Computed values

BeO (beryllium monoxide) [Pbam, orthorhombic], carriers: holes
functional: full matrix elements in PBEsol, on HSE06's bands
mobility of holes computed using the full matrix elements: 120 cm² V⁻¹ s⁻¹

B₃Mo₂NiTi [Cmcm, orthorhombic]
functional: r2SCAN+rVV10
calculated band-gap energy: 0.0 eV

SrV₂O₆ (strontium metavanadate) [C2/m, monoclinic]
functional: DFT (r2SCAN)
density ρ: 3.43 g cm⁻³
formation energy with respect to competing phases: 18 meV atom⁻¹
crystal binding energy relative to isolated atoms: 5.93 eV per atom

GePd₂Sb [P6̄m2, hexagonal]
functional: DFT (PBEsol)
formation energy: -0.4 eV per atom

HfO₂Se₂Zr [R3, rhombohedral], gap: G0W0, wavelength: 589, thickness: 500
functional: r2SCAN with independent particles and G0W0's gap, at 589 nm
sub-direct-gap refractive index n(589 nm): 2.81
Δn at 589 nm (for hν < direct E_g): 0.000

KCu4P2 [Cmmm]
functional: r2SCAN+rVV10, from the Fermi surface
directionally averaged Drude plasma energy: 4.89 eV

CaH₆NiRb₂ [Fm3̄m, cubic]
functional: DFT (r2SCAN)
calculated E_g (direct): 1.63 eV

orthorhombic germanium(II) sulfide
functional: r2SCAN+D4
calculated band-gap energy: 1.3 eV
lab value: band gap = 1.59 eV (single crystal, room-temperature absorption)

Cd(NH₃)₂Cl₂ (diamminedichlorocadmium) [C2/m, monoclinic]
functional: r2SCAN+D4
density ρ: 2.74 g cm⁻³
formation energy with respect to competing phases: -66 meV atom⁻¹

F₄NaTl [I4₁/amd, tetragonal]
functional: DFT (r2SCAN)
density ρ: 6.52 g cm⁻³
formation energy with respect to competing phases: -21 meV atom⁻¹
crystal binding energy relative to isolated atoms: 3.49 eV per atom

K₅LaTe₈ [I4̄, tetragonal]
functional: r2SCAN+rVV10
total magnetic moment per atom: 0.0 Bohr magnetons per atom

Lu₂NiZn [Fm3̄m, cubic]
functional: DFT (r2SCAN)
formation energy: -0.4 eV per atom